First-principles data

Crystal  Symmetry  Case  Theory  Remark  Result  measured
wurtzite BeO  P63mc  (10-10) surface, 9.3 Å film  revTPSS  -  ionisation energy 7.1 eV  -
ordered Cd0.25Zn0.75S0.75Se0.25  Cm  S-site P (site 2 of 6), 8.33% P  DFT-PBEsol  doubtful  net magnetic moment of the simulation cell (spin only) 0.113 μB; maximum local spin moment 0.027 μB  -
ordered AlIn0.5Ga0.5O3  R3  -  DFT-r2SCAN  -  a 5.008 Å; c-axis length 13.33 Å  -
ordered Ge0.5SiSn0.5C  P3m1  (11-20)-oriented surface, 5.2 Å film  DFT-PBEsol  -  ionisation energy 4.6 eV  -
fluorite CaF2  -  -  DFT-PBEsol  -  a 5.412 Å; density 3.271 g/cm³; mean distance to the closest neighbouring atom 2.344 Å; Ca–neighbour distance averaged over the 8 closest atoms 2.344 Å  a = 5.46 Å (fluorite, 298 K), density 3.18 g/cm³ (CaF2 type)
ordered ZnS0.5Se0.5  R3m  -  RPBE  doubtful: it includes the strain energy of another functional's geometry  E_f -0.7 eV per atom  -
antifluorite Be2B  -  -  PBEsol+D3(BJ)  doubtful: it includes the strain energy of another functional's geometry  E_f 0.1 eV per atom  formation enthalpy -0.241 eV/atom (298 K)
Ga2Sc3N5  C2/m  -  DFT-PBEsol  -  average volume per atom 11 Å³/atom  -
delta-HfN  -  N-site P, 1 in 16  DFT (LDA)  -  DOS within ~0.4 eV of E_F 0.295 states/eV per atom  -
Zr2N  P42/mnm  neutral O at an interstitial site, 24-atom cell, Zr-rich  TPSS  doubtful: it includes the strain energy of another functional's geometry  formation energy E_f -4.6 eV  -
MnNbAs2  P-3m1  (10-10)-oriented surface, 12.4 Å film  DFT-PBEsol  -  DOS within ~0.2 eV of E_F 0.735 states/eV per atom; spin polarization near the Fermi level -24.06 %; maximum local spin moment 3.357 μB  -
ordered PbS0.5Se0.5  P4/nmm  (100)-oriented surface, 6.4 Å film  DFT-r2SCAN  -  electron affinity (EA) 3.8 eV  -
RuGeO4  Cmmm  -  SevenNet-l3i5 (machine-learned potential)  -  incompressibility 224 GPa  -
MoSTe  R3m  sheet, 1 layer  HSEsol  -  computed electronic band gap 1.7 eV  -
ordered Ta0.5Nb0.5P  Imm2  (010)-oriented surface, 10.0 Å film  DFT (LDA)  doubtful: it includes the strain energy of another functional's geometry  surface energy 3.2 J/m²  -
HfVS4  P2/m  two-dimensional crystal, 1 layer  DFT (LDA)  -  total magnetic moment per atom 0.2 μB per atom  -
MgAl2  P-3m1  -  BLYP  -  DOS within ~0.2 eV of E_F 0.405 states/eV per atom  -
MnPdGe  P-62m  (10-10)-oriented surface, 4.0 Å film  DFT-PBE  doubtful: it includes the strain energy of another functional's geometry  surface energy 1.1 J/m²  -
body-centered tetragonal Li3BN2  -  N-site Si, 1 in 8  DFT-PBE  doubtful  computed widest band gap in the vicinity of the Fermi level 0.934 eV  -
InAlAsBi  R3m  -  HSEsol  -  computed electronic band gap 0.0 eV  -
In2Al5AsSb6  P1  neutral In interstitial, 28-atom cell, from the pure elements  DFT-r2SCAN  doubtful: it includes the strain energy of another functional's geometry  formation energy E_f 2.7 eV  -
GaB3P4  P-43m  neutral Ga monovacancy, 32-atom cell  DFT-PBE  -  average displacement of first-nearest-neighbor atoms away from the defect site -0.197 Å; largest host-atom relaxation distance 0.197 Å  -
Ge2N2O  -  (110) film, about 9 Å thick  DFT-PBE  -  electron affinity (EA) 5.1 eV  -
ordered TiSi0.5Ge0.5  C2/m  -  PET-MAD-S 1.6 (machine-learned potential)  -  incompressibility 120 GPa  -
FeCo2  P-3m1  (0001)-oriented surface, 12.3 Å film  DFT-PBEsol  doubtful: it includes the strain energy of another functional's geometry  surface energy 2.9 J/m²  -
CuAg3Br4  P-43m  -  DFT-PBE  -  refractive index difference n_e − n_o 0.000  -
rhombohedral NaNbO3  R3c  -  DFT-PBE  doubtful: it includes the strain energy of another functional's geometry  E_f -2.5 eV per atom  NaNbO3 (orthorhombic, Pbcm): formation enthalpy -1287 kJ/mol (298 K)
Bi2V2O7Cl  P1  middle pair  DFT-r2SCAN  -  a 7.037 Å; lattice parameter b 7.449 Å; c-axis length 7.566 Å; shortest Cl···Cl pair distance d_min 3.536 Å  -
YB2C2  P4/mbm  -  DFT-PBEsol  -  a 5.327 Å; c-axis length 3.493 Å; density 4.508 g/cm³; mean distance to the closest neighbouring atom 1.746 Å; shortest nearest-neighbor distance 1.519 Å  a = 5.351, c = 3.561 Å (powder X-ray diffraction)
alpha-Sn  -  (001)-oriented surface, 8.3 Å film, hydrogen-capped  DFT-PBE  -  slab thickness between the outermost non-H nuclei 6.508 Å; closest contact distance among atoms other than hydrogen 2.851 Å  -
1T-IrTe2  -  Ir-site Nb, 25% Nb  PBE+D3(BJ)  -  DOS within ~0.4 eV of E_F 0.368 states/eV per atom  -
SnSi5C6  P3m1  neutral Si vacancy (site 2 of 5), 36-atom cell  DFT-PBE  -  average displacement of first-nearest-neighbor atoms away from the defect site 0.352 Å; largest host-atom relaxation distance 0.406 Å  -